Calculated properties

Q: What does EV93 give for a neutral Te-on-In antisite (site 1 of 2) in NiIn2Te4 (space group I-4) (35-atom cell)?
A: The electronic density of states near the Fermi level (within about 0.4 eV) is 0.737 states/eV per atom.

Task: estimate the GGA-PBEsol result for NaFeF3 (space group Pnma).
Answer: electronic density of states near the Fermi level (within about 0.4 eV) 0.634 states/eV per atom, spin polarization near EF -99.99 % and largest single-site spin moment (m_max) 3.510 μB
Experimentally, NaFeF3 (Pnma) has an ordered moment of 4.246 μB (for Fe, 2 K, neutron powder diffraction).